LuO₄Ta in P4̄m2
functional: SevenNet-l3i5 (machine-learned potential)
V/N: 11.2 Å3/atom
measured: LuO4Ta (P2/c): volume = 11.92 Å³/atom (diffraction)

Al₂BaO₆Sn in R32
functional: MACE-MPA-0 (machine-learned potential)
V/N: 11.6 Å3/atom

O₆Pb₂TiZr in P4/mmm
functional: PBE
calculated band gap: 2.30 eV

C₄Ti₅W₃ in R3m, -1% biaxial strain parallel to (0001)
functional: PBEsol
(0001) out-of-plane strain: 0.749 %

S₂W in P6₃/mmc, -1.5% biaxial strain parallel to (0001)
functional: GW (G₀W₀@LDA)
calculated band gap: 1.39 eV
measured: unstrained S2W (P63/mmc): band gap = 1.3 eV (approximate)

β-Ge₃N₄, [11̄00] axis strained uniaxially by +2.25%
functional: LDA
calculated Eg^dir: 1.971 eV

ordered MoS₀.₇₅Se₁.₂₅ in Pm, [100] axis strained uniaxially by +0.5%
functional: PET-OMAD-S+D3(BJ) (machine-learned potential)
energy difference ΔE with respect to the unstrained lattice: 0.257 meV atom⁻¹
uniaxial stress (tension positive): 0.915 GPa

NbReS₂Te₂ in P6̄m2, at 1 gigapascals
functional: PBE+D3(BJ)
D(E) averaged from about 0.2 eV below to about 0.2 eV above EF: 1.004 states/eV per atom

Pt4Zn3Ga3 in P2/m
functional: PET-OMAD-S (machine-learned potential)
incompressibility: 144 GPa

GaIn₂PSb₂ in P3m1
functional: PBE
lattice parameter along the a axis: 4.432 angstrom
length of lattice vector c: 10.89 angstrom
ρ: 5.141 g cm⁻³
mean nearest-neighbour distance: 2.649 angstrom

MoNbSe4 in P-6m2, at 4 GPa
functional: PBE+D3(BJ)
volume strain εV: -6.195 %

Sr6CN2Te in P4/mmm
functional: SevenNet-0 (machine-learned potential)
remark: without LO-TO splitting
top zone-centre optical mode: 404 cm-1

CrS₄V in P6̄m2, under biaxial strain of +1.5% in the (0001) plane, other dimensions fixed
functional: LDA
D(E) averaged from about 0.2 eV below to about 0.2 eV above EF: 0.498 states/eV per atom
maximum spin magnetic moment on a single atom: 0.000 μB

GeO₇Sc₂Si in Cm
functional: r2SCAN+D3(BJ)-ATM
effective mass of electrons: 2.16 m_0

CoFeNiPt in Pmmm, +4.5% [010]/[100] shear strain
functional: SevenNet-l3i5 (machine-learned potential)
energy difference ΔE with respect to the unstrained lattice: 9.043 meV atom⁻¹
τ: 5.255 GPa

Ge₂O₆SnZr in R3m, under biaxial strain of +2% in the (101̄0) plane, other dimensions fixed
functional: LDA
energy difference ΔE with respect to the unstrained lattice: 8.538 meV atom⁻¹
average of the two in-plane principal stresses (tension taken as positive): 5.122 GPa

beta-tin-type InSb in I4̄m2, +1% biaxial strain parallel to (001)
functional: r2SCAN+rVV10
D(E) averaged from about 0.2 eV below to about 0.2 eV above EF: 0.392 states/eV per atom
average band velocity magnitude at EF: 12.59 10⁵ m/s

Zn2SeO in P3m1
functional: MACE-MPA-0 (machine-learned potential)
formation energy: -0.95 eV/atom

MoSSe, sheet
functional: MACE-MPA-0 (machine-learned potential)
mean 2D Young's modulus: 130.9 N/m

S₂Te₂VW, nanosheet, +1.5% equibiaxial in-plane strain
functional: r2SCAN
remark: doubtful
workfunction: 4.74 eV

C₂TaW in R3̄m, -3% biaxial strain parallel to (101̄0)
functional: PBE
(101̄0) out-of-plane strain: 2.558 %

Mn in Fm3̄m
functional: PBE
elastic stiffness coefficient c44: 173.0 GPa
Poisson's ratio νH in the Hill approximation: 0.305
longitudinal sound velocity vl (polycrystalline): 7.283 km/s
S-wave velocity of the polycrystalline material: 3.858 km/s
elastic-constant Debye temperature TD: 583.1 K
measured: Mn (A12, I-43m): longitudinal speed of sound = 5560 m/s, transverse speed of sound = 3280 m/s; Mn (I-43m): Poisson's ratio = 0.24 (polycrystal, derived from measured elastic moduli), Debye temperature = 400 K (calorimetric, heat capacity Debye fit)

Ti4CrN5 in Immm
functional: rSCAN
net magnetic moment μ: 0.23 μ_B/atom

cubic Br₃CsPb in Pm3̄m, +1.5% [110]/[001] shear strain
functional: CHGNet 0.3.0+D3(BJ) (machine-learned potential)
min. optical phonon freq. at Γ (imag. as negative): -25.64 cm-1